DFT results

According to rev-vdW-DF2, VWSe2Te2 in P3m1 has a calculated band gap of 0.00 eV. At the SCAN level, SrTiO3 in Amm2 (lattice parameters set to BaTiO3 values) shows a calculated band gap of 2.62 eV. When unstrained SrTiO3 (Pm-3m) is measured, the band gap is 3.2 eV (bulk). According to GGA-PBEsol, Sn2GeSiO8 in Pm (biaxially strained by +1.5% in the (001) plane) has a calculated band gap of 1.31 eV. According to HSE03, In2AlN3 in R3 has a calculated band gap of 1.39 eV. According to WC, K2AgSb in Cmcm has a calculated band gap of 1.13 eV. At the HSE06@PBE level, Hg2ZnSe3 in C2 shows a calculated band gap of 1.67 eV. According to PBE+D3(BJ), W3MoS8 in P-6m2 (pressure: 8 GPa) has a calculated band gap of 0.45 eV. In the lab, Mo0.25W0.75S2 (alloy, P63/mmc) shows an optical gap of 1.9 eV (1 layer, reflectance contrast at room temperature). According to PBE0@PBE, rhombohedral CdSnO3 has a calculated band gap of 3.40 eV. Experimentally, CdSnO3 (R-3) has a band gap of 3.07 eV (ilmenite). At the GGA-PBEsol level, SnSi3C4 in P-43m (+1.6% [111] uniaxial strain, lateral dimensions fixed) shows a calculated band gap of 1.68 eV. According to DFT-LDA, 15R-SiC in R3m has a calculated band gap of 1.90 eV. Experiment gives it a band gap of 3.02 eV (15R). At the GGA-PBE level, AuCu3-type YSn3 in Pm-3m shows a calculated band gap of 0.00 eV. According to r2SCAN+rVV10, AlB2N3 in R32 has a calculated band gap of 1.75 eV. According to SCAN, TiGeSi2O8 in P3m1 has a calculated band gap of 4.87 eV. At the HSE level, Sc2AlN3 in Immm shows a calculated band gap of 1.59 eV. At the r²SCAN level, CoGe in Pm-3m (lattice parameters set to RuGe values) shows a calculated band gap of 0.00 eV. Measurements on unstrained CoGe (P213) find a band gap of 0 eV (metallic, no gap). At the GGA-PBE level, Ta2SiGe3 in Amm2 (lattice parameters set to W2SiGe3 values) shows a calculated band gap of 0.00 eV. Experiment gives unstrained TaGe1.5Si0.5 (alloy) a band gap of 0 eV (metallic, no gap). According to WC, MgPd2Sn2 in P4/nmm (lattice parameters set to EuPd2Sn2 values) has a calculated band gap of 0.00 eV. At the HSE level, AlN in P6_3/mmc (starting prototype: NiAs) shows a calculated band gap of 6.22 eV. Experimentally, AlN (hexagonal) has a band gap of 6.2 eV (300 K, direct). According to GGA-PBEsol, Ca2ZrRuO6 in Fm-3m has a calculated band gap of 0.00 eV. At the HSE06@PBE level, Mo4S7Se in Pm (-3% biaxial strain in the (001) plane) shows a calculated band gap of 1.32 eV. According to PBEsol0, InAlN2 in P4/mmm has a calculated band gap of 3.12 eV. Experiment gives Al0.5In0.5N (alloy, wurtzite, P63mc) an optical gap of 2.56 eV (film, sputtered on sapphire, degenerate n-type 10^20-10^21 cm-3, Burstein-Moss shifted). According to r²SCAN, SnSiO4 in Cmmm (biaxially strained by -1% in the (001) plane) has a calculated band gap of 3.20 eV. According to WC, MnFe2 in P-3m1 (biaxially strained by +1.5% in the (0001) plane) has a calculated band gap of 0.00 eV. According to HSE06@PBE, HfZr3O8 in Amm2 (+0.5% [100] uniaxial strain) has a calculated band gap of 6.16 eV.